| crystal | symmetry | case | theory | remark | result | measured |
|---|---|---|---|---|---|---|
| Al4Co2MoW | No. 25 | - | PET-OMat-S (machine-learned potential) | not the ground state | volume 13.9 Å³ per atom | - |
| rock-salt vanadium(III) nitride | - | - | GGA-PBE | - | bulk modulus 316 GPa | VN (Fm-3m): bulk modulus 267.7 GPa (film, from elastic constants measured by line-focus acoustic microscopy) |
| AlGeNd | No. 109 | (001) biaxial strain, ε = +1.2% | SevenNet-l3i5 (machine-learned potential) | - | energy relative to the unstrained cell 2.313 meV/atom; mean in-plane stress, positive in tension 1.369 GPa | - |
| SrH2 | Fm-3m | - | HSE06@PBE | - | computed band gap 1.80 eV | - |
| ordered InP0.5As0.5 | No. 122 | (100) biaxial strain, ε = +1.6% | GGA-PBEsol | - | energy relative to the unstrained cell 3.219 meV/atom; mean in-plane stress, positive in tension 1.196 GPa | - |
| AsB6N5 | No. 8 | P = 12 GPa | GGA-PBEsol | doubtful: the gap is so narrow that the bands may be crossed or inverted | computed smallest direct gap 0.949 eV | - |
| zinc-blende CdTe | F-43m | +0.5% biaxial strain in the (110) plane | B3LYP | - | computed band gap 1.85 eV | unstrained CdTe (cubic, F-43m): band gap 1.45 eV |
| ordered Hf0.5Zr0.5O2 | No. 14 | - | GGA-PBE | - | volume 12.9 Å³ per atom | - |